DFT results

PET-MAD-S 1.6 (machine-learned potential) gives tetragonal Mg3BN3 (P4/mmm, #123) (external pressure of 16 GPa) an average volume per atom of 9.6 Å³/atom. In experiments on Mg3BN3 (P63/mmc) at ambient pressure, the volume is 12.46 Å³/atom (diffraction).

DFT (LDA) predicts that hexagonal AgF (P63/mmc, #194) ((0001) plane strained biaxially by -2.4%) (remark: doubtful: it relaxed to a cell whose proportions differ from the given one's by over 8%) has an average volume per atom of 12.4 Å³/atom. Experimentally, unstrained AgF (Fm-3m) has a volume of 14.89 Å³/atom (diffraction).

DFT-HSE06 gives triclinic V2O5 (P-1, #2) (remark: doubtful: it relaxed to a cell whose proportions differ from the given one's by over 8%) an average volume per atom of 14.1 Å³/atom. Experiment gives V2O5 (Pmmn) a volume of 12.65 Å³/atom (diffraction).

BLYP predicts that γ-Mg2GeO4 has an average volume per atom of 10.6 Å³/atom. Experimentally, Mg2GeO4 (Fd-3m) has a volume of 10.01 Å³/atom (diffraction).

rev-vdW-DF2 gives trigonal PtLaI (P-3m1, #164) ((0001) plane strained biaxially by +0.75%) an average volume per atom of 33.3 Å³/atom.

DFT-r2SCAN gives tetragonal PtCaSiGe2 (I4mm, #107) ((110) plane strained biaxially by +1.2%) an average volume per atom of 19.2 Å³/atom.

DFT-PBEsol predicts that orthorhombic ordered In0.25Al0.75P (Amm2, #38) (external pressure of 1.5 GPa) has an average volume per atom of 21.2 Å³/atom.

DFT-PBEsol gives rutile GeO2 (P42/mnm) (+1.6% uniaxial strain along [110]) an average volume per atom of 9.5 Å³/atom. Experimentally, unstrained GeO2 (P42/mnm) has a volume of 9.26 Å³/atom (diffraction).

DFT-HSE06 gives monoclinic PtNiBa4 (P2/m, #10) an average volume per atom of 45.2 Å³/atom.

DFT-PBEsol gives monoclinic V2GaInO8 (C2/m, #12) an average volume per atom of 12.5 Å³/atom.

rVV10 gives W2Ti2S7Se (P3m1) (+3% biaxial strain in the (0001) plane) an average volume per atom of 20.4 Å³/atom.

HSEsol predicts that rhombohedral GaPdSrBa (R3m, #160) has an average volume per atom of 35.7 Å³/atom.

MACE-MPA-0+D3(BJ) (machine-learned potential) predicts that monoclinic Bi3SbO2Se4 (Cm, #8) has an average volume per atom of 24.2 Å³/atom.

PET-OMAD-S (machine-learned potential) gives Cr (Im-3m) an average volume per atom of 11.1 Å³/atom. Measurements on Cr (Im-3m) find a volume of 11.99 Å³/atom (diffraction).

rVV10 predicts that hexagonal MoN2 (P-6m2, #187) ((0001) plane strained biaxially by -3%) has an average volume per atom of 9.3 Å³/atom.

DFT-HSE06 predicts that MgHgZn2Te4 (P3m1) (-1% biaxial strain in the (0001) plane) has an average volume per atom of 31.3 Å³/atom.

DFT-PBEsol predicts that tetragonal Bi4Sn2ZnHg (I-4, #82) has an average volume per atom of 35.9 Å³/atom.

WC predicts that triclinic Ni2LiNaO4 (P-1, #2) (remark: doubtful) has an average volume per atom of 9.1 Å³/atom.

DFT-HSE06 predicts that orthorhombic AuAgPd2Sc2 (Amm2, #38) has an average volume per atom of 17.7 Å³/atom.

DFT-r2SCAN gives orthorhombic MoZn3N4 (Pmn21, #31) an average volume per atom of 12.1 Å³/atom. Experiment gives MoZn3N4 (Pmn21) a volume of 12.33 Å³/atom (295 K, diffraction).

PET-OMAD-S (machine-learned potential) predicts that hexagonal PtCaP (P63/mmc, #194) has an average volume per atom of 19.5 Å³/atom.

vdW-DF3-opt2 gives tetragonal ZnCdMg2O4 (P-4m2, #115) (external pressure of 2 GPa) an average volume per atom of 12.8 Å³/atom.

rVV10 gives cubic perovskite FeSrO3 ((110) plane strained biaxially by -3%) an average volume per atom of 11.1 Å³/atom.

mBEEF gives tetragonal ZnBeS2 (P-4m2, #115) (uniaxially strained by -1.5% along [001]) an average volume per atom of 16.8 Å³/atom.

optB88-vdW gives Y4S (R-3m) an average volume per atom of 28.5 Å³/atom.

B1WC predicts that cubic LaOF (F-43m, #216) has an average volume per atom of 15.3 Å³/atom. In experiments on LaOF (R-3m), the volume is 15.96 Å³/atom (diffraction).

DFT-PBEsol predicts that Sc2AlN3 (Immm) (at 2.5 GPa) has an average volume per atom of 10.2 Å³/atom.

MACE-MPA-0 (machine-learned potential) gives SiPdGe (P-62m) an average volume per atom of 17.3 Å³/atom.

DFT-r2SCAN gives tetragonal RuCrNbTa (P4mm, #99) an average volume per atom of 15.2 Å³/atom.

DFT-PBEsol predicts that tetragonal ZnMgLa2N (P4/mmm, #123) (external pressure of 4.5 GPa) has an average volume per atom of 20.7 Å³/atom.

PET-MAD-S 1.6 (machine-learned potential) gives NaLiRaSnSe4 (I-4) (+2.4% uniaxial strain along [001]) an average volume per atom of 30.3 Å³/atom.

DFT-PBEsol gives tetragonal ZnRh4La2Ge3 (P-4m2, #115) an average volume per atom of 18.1 Å³/atom.